Compound	Symmetry	Theory	Result	experiment
W<sub>2</sub>V<sub>2</sub>Ta<sub>8</sub>O<sub>7</sub>	Cmmm, orthorhombic	GGA-PBE	volume 13.2 Å³ per atom	-
CoZrPH	P4/nmm, tetragonal	r²SCAN	largest atomic moment 0.82 μB; magnetisation 0.00 T; size of the spin polarisation at Fermi level 0.0 %; lead of parallel spins over the best other order -23 meV per magnetic atom	-
Sc2Hf5O13	C2/m	GGA-PBE	calculated least direct gap 4.07 eV	-
ordered In<sub>0.5</sub>Ga<sub>0.5</sub>S	P6<sub>3</sub>mc, hexagonal	r2SCAN+rVV10	density 4.32 g/cm³; energy above competing phases 43 meV/atom; cohesive energy 3.66 eV/atom	-
CrSiB	Cmcm, orthorhombic	GGA-PBE	formation energy -0.28 eV per atom	-
SrPd2Ge2	I4/mmm	GGA-PBE	volume 20.4 Å³ per atom	-
SrSe<sub>11</sub>O<sub>23</sub>	Pm, monoclinic	r2SCAN+rVV10	formation energy -0.92 eV per atom	-
laflammeite (Pb<sub>2</sub>Pd<sub>3</sub>S<sub>2</sub>)	-	r²SCAN	volume 21.2 Å³ per atom	-
AlZnMn<sub>2</sub>	Fm-3m, cubic	r²SCAN	net magnetic moment 1.74 μB per atom	-
V<sub>3</sub>Ti<sub>3</sub>Si<sub>2</sub>B	P-62m, hexagonal	r²SCAN	largest atomic moment 0.76 μB; magnetisation 0.00 T; size of the spin polarisation at Fermi level 0.0 %; lead of parallel spins over the best other order -0.7 meV per magnetic atom	-
GaCuMg	Cmcm, orthorhombic	r²SCAN	net magnetic moment 0.00 μB per atom	-
ordered Rb<sub>0.5</sub>K<sub>0.5</sub>CuF<sub>3</sub>	P4/m, tetragonal	r²SCAN	net magnetic moment 0.00 μB per atom	-
La<sub>2</sub>SrSe<sub>4</sub>	I-42d, tetragonal	r²SCAN	shear modulus 31 GPa; Young's modulus 80 GPa	-
MnMgCaN<sub>2</sub>	P2<sub>1</sub>/m, monoclinic	r²SCAN	formation energy -0.85 eV per atom	-
BeCoTbSi	Cmcm, orthorhombic	GGA-PBE	bulk modulus 116 GPa	-
IrNiSr<sub>2</sub>O<sub>6</sub>	R-3, rhombohedral	r²SCAN	net magnetic moment 0.00 μB per atom	-
NbTl<sub>2</sub>KTe<sub>4</sub>	I-42m, tetragonal	r2SCAN+rVV10	shear modulus 7 GPa; Young's modulus 18 GPa	-
chloryl fluoride (ClO<sub>2</sub>F)	P1, triclinic	r2SCAN+rVV10	formation energy -0.30 eV per atom	-
ScOF	Cmcm	r2SCAN+D4	volume 14.2 Å³ per atom	ScOF (P21/c): volume 11.46 Å³/atom (diffraction)
ScCrN2	R-3m	r²SCAN	largest atomic moment 2.31 μB; magnetisation 0.00 T; lead of parallel spins over the best other order -138 meV per magnetic atom	-
Li<sub>2</sub>KS<sub>2</sub>	I4/mmm, tetragonal	GGA-PBE	volume 19.9 Å³ per atom	-
VRuCl<sub>6</sub>	C2, monoclinic	r2SCAN+U+rVV10	volume 22.4 Å³ per atom	-
Pb<sub>4</sub>Pd<sub>3</sub>K<sub>2</sub>	R-3m, rhombohedral	r²SCAN	formation energy -0.25 eV per atom	-
Bi<sub>2</sub>ZnBa	I4/mmm, tetragonal	r2SCAN+rVV10	density 8.15 g/cm³; energy above competing phases 1 meV/atom; cohesive energy 2.87 eV/atom; states at Fermi level 0.14 per eV per atom	density 7.98 g/cm³ (SrZnBi2 type, single crystal, X-ray density, X-ray diffraction)
LuYCl6	R3	DD-r2SCANH with spin-orbit coupling	calculated band gap 8.44 eV	-
AlSbSiO<sub>6</sub>	P312, trigonal	AFQMC on cohesion (against r2SCAN)	correction by AFQMC to the cohesive energy -0.01 eV per atom	-
Lu2HgF8	Cm	r²SCAN	net magnetic moment 0.00 μB per atom	-
rock-salt barium selenide	Fm-3m, cubic	diffusion Monte Carlo on cohesion (with LDA's fixed nodes)	cohesive energy by diffusion Monte Carlo 4.68 eV per atom	cohesive energy 800 kJ/mol (heats of formation)
CrBe<sub>2</sub>F<sub>6</sub>	I4/m, tetragonal	r2SCAN+U	density 2.38 g/cm³; energy above competing phases 67 meV/atom	-
MgOsGe2	P42/mnm	r²SCAN	formation energy -0.03 eV per atom	-
MgKSb	P4/nmm, tetragonal	HSEsol	net magnetic moment 0.00 μB per atom	-
WICl<sub>3</sub>	Immm, orthorhombic	HSEsol	net magnetic moment 0.00 μB per atom	-